Calculated properties

When rubidium dichloroiodate (RbICl2) (space group P63/mmc) is calculated with SCAN+rVV10 (remark: doubtful: it includes the strain energy of another functional's geometry), the formation energy from the elements is -1.35 eV per atom. Experimentally, RbICl2 (Pnma) has a formation enthalpy of -491.3 kJ/mol, or -1.273 eV/atom (powder, reaction calorimetry with aqueous silver nitrate).

We ran LDA on B4 In1 N5 (space group Imm2) (remark: doubtful: it includes the strain energy of another functional's geometry) and found that its formation energy from the elements is -0.93 eV per atom.